crystal  symmetry  case  functional  remark  result  observed
Mo₅WTa₆  Immm  -  rev-vdW-DF2  -  density of electronic states g(E) within roughly 0.4 eV on either side of the Fermi level 0.756 states/eV per atom  -
Mg2LaAu4Zn  R-3m  (11-20) surface, 4.5 Å film  HSE06  -  calculated E_gap 0.0 eV  -
Sn₃TiS₄Se₄  Pm  Al_{Sn} defect (site 3 of 3), substituted fraction x = 1/6  HSE06+D3(BJ)  -  calculated gap between the highest occupied and lowest unoccupied levels 0.000 eV  -
Cu₂SrO₃  Cmmm  N_{O} defect (3-fold site), substituted fraction x = 1/18  r²SCAN+rVV10  -  density of electronic states g(E) within roughly 0.4 eV on either side of the Fermi level 0.323 states/eV per atom  -
Ir3Ni4  I4/mmm  Rh substituting for Ir (next to 8 Ir and 4 Ni), 1 in 15  r²SCAN  -  density of electronic states g(E) within roughly 0.4 eV on either side of the Fermi level 1.436 states/eV per atom  -
MoV₂Ti(1 1 0) surface  Fm3̄m  t_film = 8.6 Å  PBEsol  -  work function Φ 4.6 eV  -
Zr2IrPtSi2  Pmn21  neutral Zr-on-Ir antisite, 24-atom cell  r²SCAN+rVV10  -  density of electronic states g(E) within roughly 0.4 eV on either side of the Fermi level 0.452 states/eV per atom  -
Zr6TeSe5  P-62m  -  LDA  doubtful: it includes the strain energy of another functional's geometry  E_mix (ref. ZrTe and ZrSe, both P63/mmc) 24.42 meV/atom  -
GaIn₄P₄Sb(0 1 0) surface  Imm2  t_film = 4.2 Å  PBEsol  -  surface energy γ 0.5 J/m2  -
monoclinic wolframite scandium orthoniobate  -  Bi_{Nb} defect, substituted fraction x = 1/4  PBEsol  -  calculated largest energy gap near the Fermi level 2.225 eV; calculated gap between the highest occupied and lowest unoccupied levels 2.225 eV  ScNbO4 (P2/c): optical gap 4.8 eV (from a fit with excitons, not a Tauc plot, at room temperature, by diffuse reflectance, on a powder)
Fe₇Hf₂  C2/m  V_{Fe}× defect (site 3 of 3), supercell of 36 atoms, under hafnium-rich conditions  r²SCAN  doubtful  E_f 2.1 eV  -
Pd₅Se₂  C2/c  -  r²SCAN  -  formation energy -0.2 eV atom⁻¹  -
Cr₂TiTe₅S  Cm  -  HSE06  -  net magnetization 0.6 Bohr magnetons per atom  -
fluorite-type In₂Pt(3 1 1) surface  -  t_film = 5.8 Å  PBEsol  -  density of electronic states g(E) within roughly 0.2 eV on either side of the Fermi level 0.639 states/eV per atom  -
N-phase sodium metaniobate  -  -  GW (G0W0 from r²SCAN)  -  calculated E_gap 4.4 eV  NaNbO3 (Pbcm): band gap 3.4 eV (photoconductivity)
Y₄SiPTe₂  P2/m  -  HSE06  -  density of electronic states g(E) within roughly 0.4 eV on either side of the Fermi level 0.243 states/eV per atom  -